Simulation summary

Formula, Symmetry, System, Functional, Remark, Result, experiment
IrS2, P4_2/mnm, -, PBEsol, -, atomic volume 17.2 Å³ per atom, IrS2 (Pnma): volume 16.54 Å³/atom (diffraction)
BaCa2O3, Immm, -, LDA, without LO-TO splitting, maximum zone-center phonon frequency (no LO-TO splitting) 406 cm-1, -
vulcanite CuTe, Pmmn, (001) in-plane biaxial strain of +3%, r2SCAN+D3(BJ), -, lowest zone-center optical phonon frequency (negative if imaginary) 75.87 cm-1, -
Se5Ti4, I4/m, -, HISS, -, atomic volume 18.9 Å³ per atom, -
Ba2I2MgS2, I4/mmm, -, DD-RSH-CAM+SOC, -, theoretical energy gap 3.97 eV, -
TiMnPt2, I4/mmm, -, HSE06, -, theoretical energy gap 0.00 eV, -
As7Ca4Sn, Cm, -, SevenNet-l3i5 (machine-learned potential), -, atomic volume 24.3 Å³ per atom, -
BaCaGe6Ir2, Amm2, external pressure of 12 GPa, MACE-MPA-0 (machine-learned potential), without LO-TO splitting, maximum zone-center phonon frequency (no LO-TO splitting) 282 cm-1, -
BaCa2SeO6, R-3, -, HSE06, -, theoretical smallest direct gap 4.978 eV, -
Ca4Ge3Mg4Sn, I4mm, -, HSE06, -, Hill-averaged shear modulus G_H 36.07 GPa; VRH Young's modulus 85.99 GPa; frequency of the highest optical mode at Γ in the computed cell 305.2 cm-1; excess enthalpy over a mechanical mixture of P4/nmm CaMgSn and P4/nmm CaMgGe 10.86 meV/atom; Poisson's ratio (Hill) 0.192; longitudinal wave velocity of the polycrystalline aggregate 5.342 km s⁻¹, -
AgCu3Rh, Cm, -, PBEsol, -, atomic volume 12.9 Å³ per atom, -
CHf6NO, P312, -1.5% strain applied along the [1-100] axis, PET-OMAD-S (machine-learned potential), -, lowest zone-center optical phonon frequency (negative if imaginary) 94.73 cm-1, -
Au2CaGa2Sr, P-3m1, -, HSE12s+SOC, without LO-TO splitting, maximum zone-center phonon frequency (no LO-TO splitting) 201 cm-1, -
Ba2GeO4, Fddd, at the lattice parameters of Ba2SiO4, r2SCAN, doubtful: two programs disagree under PBEsol, nearest-neighbor distance averaged over all atoms 2.001 Å; average distance from the Ge site to its 4 nearest neighbors 1.759 Å, -
LaRhSiN, P4/nmm, -, r2SCAN+SOC, -, E_form -1.41 eV/atom, -
AgCaGa2Ge, I4mm, -, r2SCAN-L, -, D(E) averaged from about 0.2 eV below to about 0.2 eV above E_F 0.211 states/eV per atom, -